With MEAM (force field), we obtain for D022 Ni3V [I4/mmm, no. 139] ((001)-plane biaxial strain: +0.75%) a mean atomic volume of 12.1 Å^3/atom. As measured, unstrained Ni3V (I4/mmm) has a volume of 11.14 Å³/atom (diffraction).
With rVV10, we obtain for HfS6SnZr [R3, no. 146] (under an applied pressure of 0.5 GPa) a mean atomic volume of 23.0 Å^3/atom.
With r²SCAN+SOC, we obtain for Sn2Te [P6_3/mmc, no. 194] a mean atomic volume of 30.5 Å^3/atom.
Calculations on CaO6V2 [C2/m, no. 12] with DFT-r2SCAN yield a mean atomic volume of 14.2 Å^3/atom.
Calculations on ordered Sr2SnSi0.5Ge1.5 [Cm, no. 8] with DFT-PBEsol yield a mean atomic volume of 27.0 Å^3/atom.
With DFT-PBEsol, we obtain for Sr2PtTeO6 [C2/m] a mean atomic volume of 13.8 Å^3/atom.
With SevenNet-l3i5+D3(BJ) (machine-learned potential), we obtain for ordered NaBeAs0.25P0.75 [I4mm, no. 107] (under an applied pressure of 9 GPa) a mean atomic volume of 13.9 Å^3/atom.
With DFT-PBEsol, we obtain for LaPPt5 [P4/mmm, no. 123] a mean atomic volume of 16.9 Å^3/atom.